First-principles data

MS2 run on Si4Ta2TiZr in Pm finished: average DOS within approximately ±0.2 eV of the Fermi level = 0.469 states/eV per atom
DFT-LDA run on Fe2Mn3Pt in P-3m1, -3.6% biaxial strain in (0001), no Poisson relaxation finished: average DOS within approximately ±0.2 eV of the Fermi level = 1.236 states/eV per atom, DOS spin polarization near EF = 39.25 %, maximum local spin moment = 2.273 μB
r²SCAN run on Ag2EuGeSi in I4mm finished: average DOS within approximately ±0.2 eV of the Fermi level = 0.985 states/eV per atom, DOS spin polarization near EF = 72.56 %, maximum local spin moment = 6.435 μB
MS-B86bl run on Ga5Lu4Sc in P4/mmm finished: average DOS within approximately ±0.2 eV of the Fermi level = 0.466 states/eV per atom
r²SCAN run on HfRh3Zr2 in Immm, (001) in-plane biaxial strain of -0.5% finished: average DOS within approximately ±0.2 eV of the Fermi level = 0.403 states/eV per atom, strain energy = 0.874 meV atom⁻¹, half-trace of the in-plane stress tensor (compression negative) = -1.487 GPa
GGA-PBEsol run on SnS (tin(II) sulfide) in P63/mmc finished: average DOS within approximately ±0.2 eV of the Fermi level = 0.190 states/eV per atom, Fermi velocity averaged over the Fermi surface = 6.419 10⁵ m/s
r²SCAN run on InNi2Pd in P4/mmm finished: average DOS within approximately ±0.2 eV of the Fermi level = 0.735 states/eV per atom, Fermi velocity averaged over the Fermi surface = 3.029 10⁵ m/s, DOS spin polarization near EF = -67.23 %, maximum local spin moment = 0.429 μB
optPBE-vdW run on SiSn3Sr4 in Pmm2, in the Sr4Ga3Si lattice finished: average DOS within approximately ±0.2 eV of the Fermi level = 0.459 states/eV per atom
r²SCAN run on CN3Ru3Ti in P3m1 finished: average DOS within approximately ±0.2 eV of the Fermi level = 0.753 states/eV per atom
r²SCAN run on DyRu2Si2 in I4/mmm finished: average DOS within approximately ±0.2 eV of the Fermi level = 1.301 states/eV per atom, DOS spin polarization near EF = -63.36 %, maximum local spin moment = 4.623 μB [expt.: ordered moment 10 μB (for Dy, 1.6 K, neutron diffraction)]
GGA-PBEsol run on Pd6ScTi in P4/mmm, (001) in-plane biaxial strain of +2% (remark: doubtful) finished: average DOS within approximately ±0.2 eV of the Fermi level = 0.464 states/eV per atom
TM run on LaPtAlGe in Cmcm, +2% uniaxial strain along [010], other dimensions held finished: average DOS within approximately ±0.2 eV of the Fermi level = 0.619 states/eV per atom
r²SCAN run on 1T-palladium diselenide in P-3m1, under +3.6% shear between [0001] and [1-100] finished: average DOS within approximately ±0.2 eV of the Fermi level = 0.375 states/eV per atom, Fermi velocity averaged over the Fermi surface = 5.032 10⁵ m/s, strain energy = 1.289 meV atom⁻¹, τ_shear = 0.576 GPa
vdW-DF-cx run on Nb4Zr in C2/m finished: average DOS within approximately ±0.2 eV of the Fermi level = 1.582 states/eV per atom
r2SCAN+rVV10 run on Cu4Zn3 in Immm, at 7.5 GPa finished: average DOS within approximately ±0.2 eV of the Fermi level = 0.248 states/eV per atom
HSE run on HfW2N in P4/nmm, on the lattice of HfTa2N finished: average DOS within approximately ±0.2 eV of the Fermi level = 0.421 states/eV per atom
r2SCAN+D3(BJ) run on SSe3Te2Ti3 in P3m1 finished: average DOS within approximately ±0.2 eV of the Fermi level = 0.338 states/eV per atom
r²SCAN run on CuF5Hg in C2/m finished: average DOS within approximately ±0.2 eV of the Fermi level = 0.206 states/eV per atom, DOS spin polarization near EF = 42.61 %, maximum local spin moment = 1.046 μB
HISS run on Nb2Mo5Co in Pmmm finished: average DOS within approximately ±0.2 eV of the Fermi level = 0.361 states/eV per atom, DOS spin polarization near EF = 7.59 %, maximum local spin moment = 1.919 μB
WC run on B3Nb2Zr2 in C2/m, in the Zr2Nb2C3 lattice finished: average DOS within approximately ±0.2 eV of the Fermi level = 0.592 states/eV per atom
GGA-PBEsol run on Al4CuNb5 in P4/mmm finished: average DOS within approximately ±0.2 eV of the Fermi level = 0.595 states/eV per atom
HSE run on ZrNi3Ge2Si2 in Pm finished: average DOS within approximately ±0.2 eV of the Fermi level = 0.258 states/eV per atom
optB86b-vdW run on Ag4Pb in C2/m (remark: doubtful: the cells may differ in a second way, such as a distortion that only some of them made, so their differences needn't come from the stated change) finished: average DOS within approximately ±0.2 eV of the Fermi level = 0.261 states/eV per atom
r²SCAN run on Sc3FeN in Pm-3m finished: average DOS within approximately ±0.2 eV of the Fermi level = 0.649 states/eV per atom, DOS spin polarization near EF = -10.51 %, Hill shear modulus = 71.10 GPa, aggregate Young's modulus Y (VRH) = 175.4 GPa, second-order elastic constant C11 = 196.3 GPa, second-order elastic constant C12 = 66.49 GPa
HSEsol run on Ir5Ni3 in I-4m2 finished: average DOS within approximately ±0.2 eV of the Fermi level = 1.113 states/eV per atom
r2SCAN+rVV10 run on hexagonal Mn3Sn finished: average DOS within approximately ±0.2 eV of the Fermi level = 0.771 states/eV per atom, DOS spin polarization near EF = -51.58 %, maximum local spin moment = 3.794 μB [expt.: ordered moment 3 μB (hexagonal, AB-stacked breathing kagome, for Mn, neutron diffraction)]
r2SCAN+SOC run on CdIrRhTi in F-43m finished: average DOS within approximately ±0.2 eV of the Fermi level = 0.233 states/eV per atom, Fermi velocity averaged over the Fermi surface = 3.664 10⁵ m/s
vdW-DF-cx run on Ir4CuZnGa2 in P4/mmm finished: average DOS within approximately ±0.2 eV of the Fermi level = 0.615 states/eV per atom
optB86b-vdW run on CoTa7 in Im-3m finished: average DOS within approximately ±0.2 eV of the Fermi level = 1.096 states/eV per atom
rev-vdW-DF2 run on Ga2B2N3Sb in R3m finished: average DOS within approximately ±0.2 eV of the Fermi level = 0.115 states/eV per atom
HSE run on YPt2B2C in I4/mmm, -2% uniaxial strain along [001] finished: average DOS within approximately ±0.2 eV of the Fermi level = 0.280 states/eV per atom, strain energy = 5.630 meV atom⁻¹, uniaxial normal stress (compression negative) = -6.947 GPa
r2SCAN+SOC run on Cu3Ti2V2 in P3m1 finished: average DOS within approximately ±0.2 eV of the Fermi level = 1.287 states/eV per atom